First-principles data

We ran MACE-MPA-0+D3(BJ) (machine-learned potential) on GeLa2O7Si (Cm) and found that its V/N is 15.2 Å^3/atom. We ran MACE-MPA-0 (machine-learned potential) on Al2CoIr (Fm-3m) (uniaxial strain ∥ [111]: +1%) and found that its V/N is 12.9 Å^3/atom. When CdHgTe2 (P3m1) (at 2 GPa) is calculated with PW91, the V/N is 34.8 Å^3/atom. We ran DFT (r2SCAN) on Co2PtSi6 (P-3m1) and found that its V/N is 13.6 Å^3/atom. When rocksalt HfN (Fm-3m) is calculated with DFT (PBE), the V/N is 11.8 Å^3/atom. As measured, HfN (Fm-3m) has a volume of 11.53 Å³/atom (diffraction). When AsSbSr3 (Pm-3m) is calculated with PBEsol+D3(BJ), the V/N is 36.7 Å^3/atom. When Ga3InP4 (R3m) (uniaxial strain ∥ [1-100]: -2.4%) is calculated with GFN1-xTB (tight binding), the V/N is 22.9 Å^3/atom. We ran r2SCAN+rVV10 on BiNiSe3 (C2/m) (under 4.5 GPa pressure) and found that its V/N is 21.4 Å^3/atom.